orthorhombic tantalum pentoxide (Ta2O5) (space group Cmmm), +3% isotropic strain within the (001) plane | DFT-PBE (remark: doubtful) | electron effective mass m*: 0.43 m_e
orthorhombic indium niobate (InNbO4) (space group Cmmm) | DFT-r2SCAN | electron effective mass m*: 0.69 m_e
rhombohedral ordered W0.5Mo0.5S1.5Se0.5 (space group R3m), -3% isotropic strain within the (0001) plane | GFN1-xTB (tight binding) (remark: doubtful) | electron effective mass m*: 1.37 m_e
cubic PbCaHfZrO6 (space group F-43m) | DFT-PBEsol | electron effective mass m*: 0.37 m_e
rhombohedral LaCuSbCl (space group R3m) | revPBE | electron effective mass m*: 1.70 m_e
Li2MgSb2O7 (space group I4/mmm) | DFT-PBE | electron effective mass m*: 0.34 m_e
Hf3Si3N8 (space group C2) | DFT-PBEsol | electron effective mass m*: 0.62 m_e
orthorhombic ordered In0.8Ga0.2P (space group Imm2), uniaxial ε_[001] = -3.6%, ε_⊥ = 0 | DFT (LDA) | electron effective mass m*: 0.07 m_e
tetragonal Zn3S2Se (space group I-4m2), -1.5% equibiaxial strain in (001), other strain components zero | DFT-PBEsol | electron effective mass m*: 0.15 m_e
W3MoS6Se2 (space group Imm2), +2% biaxial strain in the (010) plane | GFN1-xTB (tight binding) | electron effective mass m*: 0.69 m_e
GeSn2S3Se3, freestanding sheet | MS2 | electron effective mass m*: 0.33 m_e
tetragonal thallium rubidium hydride (TlRbH2) (space group P4/mmm) | DFT-r2SCAN | electron effective mass m*: 0.23 m_e
rhombohedral ordered Ge0.125Si0.875 (space group R3m), uniaxial ε_[0001] = +3%, ε_⊥ = 0 | GFN1-xTB (tight binding) (remark: doubtful: the gap is so narrow that the bands may be inverted) | electron effective mass m*: 0.31 m_e
cubic cadmium thiogallate (CdGa2S4) (space group Fd-3m) | DFT-PBEsol | electron effective mass m*: 0.11 m_e [lab value: CdGa2S4 (I-4): electron mass 0.19 m_e (single crystal, in the basal plane, 10 K, analysis of measured exciton spectra)]
trigonal hafnium zirconium tin selenide (HfZrSnSe6) (space group P3m1) | r2SCAN+D3(BJ) | electron effective mass m*: 0.45 m_e
RbK2Mn2F7 (space group I4/mmm), +1.5% biaxial strain in the (001) plane | DFT-PBE (remark: not the ground state) | electron effective mass m*: 0.52 m_e